Calculations on GaIn₅Rh₄Ru₂ in I4mm (+1% axial strain in the [110] direction) with r2SCAN (remark: without LO-TO splitting) yield a top optical phonon of 232 cm-1.

Calculations on antiperovskite Ca3SnO in Pm-3m (+1.5% biaxial strain in the (111) plane, other dimensions held) with rev-vdW-DF2 yield a calculated band gap of 0.00 eV.

With r2SCAN, we obtain for LaAgF₄ in P4/mmm a bulk modulus of 75 GPa.

With AM05, we obtain for Lu₂MgSiO₆ in R3̄ a mean electron mass of 0.41 m_e.

With MS2, we obtain for ScY₂Li₃S₃Te₃ in P31m an energy of mixing from LiYSTe and LiScSTe in the P3m1 structure of 5.078 meV/atom.

With HSE12s, we obtain for MgHgF4 in P4/mmm an onset of strong absorption (10 per μm) of 6.208 eV, a reflectance at 589 nm of 4.677 %, a refractive index at 589 nm of 1.552, an extinction coefficient at 589 nm of 0.000, a refractive index at 193 nm of 1.898 and an extinction coefficient at 193 nm of 0.241.

Calculations on RhNb₂ in I4/mcm with AM05 yield a density of states within about 0.2 eV of the Fermi level of 0.824 states/eV per atom.

Calculations on GaAgCsFrCl₆ in F4̄3m with PBEsol yield a calculated smallest direct gap of 0.738 eV.

With SOGGA, we obtain for Co₂LaBSi in I4mm a volume of 14.2 Å³/atom.

Calculations on B₂AsSb in R3m (-3% axial strain in the [11̄00] direction) with LDA yield a calculated smallest direct gap of 1.603 eV.

Calculations on CuWTi₂ in P4/mmm with WC yield an energy of formation of -0.08 eV/atom.

Calculations on MoV in Pm3̄m (1/1 SL) with r2SCAN yield a density of 8.546 g/cm³, a mean distance to the nearest neighbour of 2.647 Å, a lattice constant a of 3.056 Å, a mean distance from Mo to its 8 nearest neighbours of 2.647 Å and a mean distance from V to its 8 nearest neighbours of 2.647 Å.

Calculations on Pb₂Cd₂PSb₃ in C2 with HSE06 yield a volume of 33.8 Å³/atom.

With r2SCAN, we obtain for Cu₃NiY₄ in P4/mmm (at the lattice parameters of Sc₄NiCu₃) a density of states within about 0.2 eV of the Fermi level of 0.565 states/eV per atom.

With r2SCAN0, we obtain for Cu2HgSnTe4 in I-42m (+2.25% biaxial strain in the (001) plane, other dimensions held) a calculated smallest direct gap of 1.138 eV, an energy relative to the unstrained cell of 10.14 meV/atom and a mean in-plane stress, positive in tension of 2.262 GPa.

Calculations on GaAuS₂ in I4̄2m with TASK yield a hole mass (harmonic mean over directions) of 0.663 m_e.

With PET-MAD-S 1.6 (machine-learned potential), we obtain for chalcopyrite AlCuS₂ in I4̄2d (under 8 GPa) a volume of 17.0 Å³/atom. In the lab, AlCuS2 (I-42d) at ambient pressure shows a volume of 18.38 Å³/atom (diffraction).

With PBEsol, we obtain for Li2Ba2PAs in P-6m2 (remark: doubtful) a mean electron mass of 0.38 m_e.

Calculations on InCuTeS in Cc with BEEF-vdW yield an energy of formation of -0.38 eV/atom.

With rVV10, we obtain for PbInS₃ in P3̄1m a volume of 29.1 Å³/atom.

Calculations on La₃Sb₂S in P3̄m1 with MACE-MPA-0 (machine-learned potential) yield an elastic constant C44 of 46.96 GPa, a Poisson's ratio (Hill average) of 0.266, a longitudinal speed of sound in a polycrystal of 3.996 km/s, a transverse speed of sound in a polycrystal of 2.258 km/s and an elastic Debye temperature of 236.2 K.

With AM05, we obtain for AgRhMg₄ in P4/mmm (remark: doubtful: it includes the strain energy of another functional's geometry) an energy of formation of -0.25 eV/atom.

With r2SCAN+rVV10, we obtain for RuBaAsO₆ in P312 (remark: not the ground state) an energy of formation of -1.82 eV/atom.

With PBEsol, we obtain for ScGa5N6 in Cm a volume of 11.8 Å³/atom.